DFT (PBE) run on InAs, thin film exposing the (110) face, around 9 angstroms thick, outermost arsenic swapped out for antimony finished: ionization energy = 4.30 eV
DFT (PBEsol) run on CdTe, (110) facet, 9.1-Å-thick slab finished: ionization energy = 5.28 eV; vs experiment: ionisation energy 5.8 eV ((110) face)
DFT (PBEsol) run on α-quartz GeO₂ (P3₁21, No. 152), (0001) facet, 13.3-Å-thick slab finished: ionization energy = 8.34 eV
RPBE+D3 run on ordered As₂S₁.₅Se₁.₅, two-dimensional crystal (remark: doubtful) finished: ionization energy = 5.16 eV
DFT (r2SCAN) run on ordered PbS₀.₅Se₀.₂₅Te₀.₂₅ (C2/m, No. 12), (100) facet, 7.0-Å-thick slab finished: ionization energy = 5.35 eV
DFT (PBEsol) run on AlBN2 (R3m), (11-20) surface, 8.5 Å film finished: ionization energy = 5.06 eV
DFT (PBEsol) run on Y₂Sc₂AlPN₄ (Imm2, No. 44), (010) facet, 4.5-Å-thick slab finished: ionization energy = 2.77 eV
DFT (PBE) run on LaLuO₃ (P3m1, No. 156), (112̄0) facet, 5.6-Å-thick slab finished: ionization energy = 4.13 eV
DFT (PBE) run on Ga5AlN6 (P31m), (10-10) surface, 4.8 Å film finished: ionization energy = 5.54 eV
DFT (r2SCAN) run on ordered MgS₀.₅Se₀.₅ (R3m, No. 160), (112̄0) facet, 4.1-Å-thick slab finished: ionization energy = 6.36 eV
DFT (PBEsol) run on rock-salt SnSe (Fm-3m), (001) surface, 9.1 Å film finished: ionization energy = 4.29 eV; vs experiment: SnSe (orthorhombic (GeS-type, Pnma)): ionisation energy 4.92 eV ((100) face, XPS secondary cut-off)
DFT-LDA run on Ge₅Si (Imm2, No. 44), (010) facet, 18.1 Å layer with hydrogen surface passivation finished: ionization energy = 4.38 eV
HSE06@PBE run on diamond cubic Si (Fd-3m), (001) surface, 4.1 Å film, hydrogen-capped finished: ionization energy = 6.13 eV
DFT (PBE) run on LaSi₂NbO₈ (I4̄m2, No. 119), (100) facet, 10.4-Å-thick slab finished: ionization energy = 6.90 eV
DFT (PBEsol) run on SnGeO4 (Cmmm), (010) surface, 13.1 Å film finished: ionization energy = 7.47 eV
HSE06@PBE run on InGaS₃ (R3c, No. 161), (112̄0) facet, 12.7-Å-thick slab (remark: doubtful: the cells may differ in a second way, such as a distortion that only some of them made, so their differences needn't come from the stated change) finished: ionization energy = 7.30 eV